Calculated properties

Task: estimate the r²SCAN result for InAlSe3 [R32, #155].
Answer: calculated direct band gap 0.869 eV

Q: What does r²SCAN0 give for Cd3ZnSeTe3 [R3m, #160]?
A: The calculated direct band gap is 2.229 eV.

Q: What does DSH give for magnesium selenide (MgSe) [P42/mnm, #136]?
A: The calculated direct band gap is 4.425 eV.
Experimentally, MgSe (zincblende, F-43m) has a band gap of 4.0 eV.

Q: What does evGW@r²SCAN give for KAg3HfSe4 [P-43m, #215]?
A: The calculated direct band gap is 3.162 eV.

Task: estimate the HSE result for RbBrF2 [P63/mmc].
Answer: calculated direct band gap 4.620 eV

Q: What does HSE give for cubic barium difluoride (+1.6% (110) biaxial strain, out-of-plane dimension fixed)?
A: The calculated direct band gap is 8.715 eV.
In the lab, unstrained BaF2 (Fm-3m) shows a smallest direct gap of 11.0 eV (far-UV reflectance).

Task: estimate the r²SCAN result for scheelite-type barium tungsten oxide [I41/a, #88] ([110], [001] shear strain component = +3.6%).
Answer: calculated direct band gap 5.284 eV

Q: What does r²SCAN give for xenon(II) fluoride (XeF2) [I4/mmm, #139] (at 6 gigapascals)?
A: The calculated direct band gap is 2.857 eV.

Q: What does HSE give for CuAgSn2N2O2 [Pm, #6] (keeping the CuAgGe2N2O2 lattice) (remark: doubtful)?
A: The calculated direct band gap is 1.593 eV.

Task: estimate the HSE result for InAlPAs [Pmm2, #25] (+3% isotropic strain within the (001) plane).
Answer: calculated direct band gap 1.782 eV

Task: estimate the HISS result for rhombohedral barium titanium oxide (-0.8% isotropic strain within the (11-20) plane).
Answer: calculated direct band gap 4.887 eV
In the lab, unstrained BaTiO3 (tetragonal, P4mm) shows a smallest direct gap of 3.05 eV (single crystal, 298 K, from k^2 extrapolation, optical absorption edge).

Task: estimate the HISS result for zirconium(IV) molybdate (ZrMo2O8) [C2/c, #15] ([100] axis strained uniaxially by +2%).
Answer: calculated direct band gap 5.130 eV